Computed values

Compound; Symmetry; System; Functional; Remark; Result; experiment
V₂Ti₃Na₄O₁₂; P3̄, no. 147; -; PBE+U; -; magnetic moment 0.10 Bohr magnetons per atom; -
HfZnO₃; R3c, no. 161; -; PBE; doubtful: it includes the strain energy of another functional's geometry; ΔHf -2.56 eV per atom; -
BN; -; sheet; MACE-MPA-0 (machine-learned potential); without LO-TO splitting; top zone-centre optical mode 747 cm⁻¹; -
CdCsF₃; Pm3̄m, no. 221; -; LDA; without LO-TO splitting; top zone-centre optical mode 412 cm⁻¹; -
GaP; -; -; PBE+D3(BJ); -; volume 20.3 Å3/atom; volume = 20.24 Å³/atom (diffraction)
PtPd2NiSi4; Pm; +3% biaxial strain in the (001) plane; r2SCAN; -; D(E) averaged from about 0.2 eV below to about 0.2 eV above EF 0.238 states/eV per atom; -
Hf₂SrBaO₆; P4/mmm, no. 123; +3% shear deformation between [110] and [001]; GLLB-SC; -; calculated bandgap energy 6.55 eV; -
HgMoTa₂; Fm3̄m, no. 225; -; PBEsol; -; minimum optical phonon frequency ω_min at the Γ point (imaginary modes negative) 116.2 cm⁻¹; -
GeZrO₃; Pm3̄m, no. 221; cell parameters taken from SnZrO₃; RPBE; -; "νH 0.304; longitudinal acoustic velocity (polycrystalline average) 6.416 km/s; transverse sound velocity vt of the polycrystalline aggregate 3.403 km/s; θD^el 461.0 K"; -
HfSnS4; P-3m1; +1.6% uniaxial strain along [11-20], other dimensions held; rev-vdW-DF2; doubtful; me* 0.46 m₀; -
NbTaK₂O₆; Fm3̄m, no. 225; pressurized to 2.5 GPa; PBEsol; -; "mean high-frequency relative permittivity 5.838; n∞ (orientational average) 2.416; ne − no 0.000"; KTa0.5Nb0.5O3 (alloy): refractive index = 2.275 (film, at 488 nm)
InBNP; P6̄m2, no. 187; -; PBE+D3; doubtful; "Voigt–Reuss–Hill shear modulus 24.93 GPa; modulus of elasticity (Hill average) 66.26 GPa; stiffness matrix element C11 289.4 GPa; stiffness matrix element C12 178.1 GPa; stiffness matrix element C13 1.12 GPa; stiffness matrix element C33 24.17 GPa"; -
Zn₂Pb₃SeTe₄; C2/m, no. 12; +1.6% [100] uniaxial strain; HSE03; -; calculated minimum direct energy gap 0.734 eV; -
ordered Hf₀.₂₅Ti₀.₇₅O₂; C2/m, no. 12; (100)-plane biaxial strain: -1%; PET-MAD-S 1.6 (machine-learned potential); -; volume 10.8 Å3/atom; -
TiSi6C7; R3m; +1.5% biaxial strain in the (0001) plane; GFN1-xTB (tight binding); -; me* 1.63 m₀; -
ordered Al₀.₅Ga₀.₅Bi; P4/mmm, no. 123; -; PET-OMAD-S (machine-learned potential); -; B0 49 GPa; -